First-principles data

CoRuGeSi (space group P21) was studied in DFT (PBE), where its volume equals 13 Å³/atom.
marcasite-type RuP₂ was studied in DFT (PBE), where its volume equals 15 Å³/atom. Experiment gives it a volume of 14.42 Å³/atom (diffraction).
body-centered cubic Au was studied in AM05, where its volume equals 17 Å³/atom. When Au (Fm-3m) is measured, the volume is 16.88 Å³/atom (293 K, diffraction).
Within PBE+D3(BJ), Sn₂S₂SeTe (space group P3m1) (ε_biax = +1% in the (0001) plane) is found to have a volume of 25 Å³/atom.
Within DFT (PBEsol), ZnHgSTe (space group R3m) is found to have a volume of 27 Å³/atom.
TiSiN (space group I4₁md) was studied in r2SCAN meta-GGA (remark: doubtful), where its volume equals 11 Å³/atom.
Within MEAM (force field), Pd (under 20 GPa) is found to have a volume of 14 Å³/atom. When Pd (Fm-3m) at ambient pressure is measured, the volume is 14.71 Å³/atom (diffraction).
Within MACE-MPA-0 (machine-learned potential), HfNbGe₂O₈ (space group P4̄m2) is found to have a volume of 11 Å³/atom.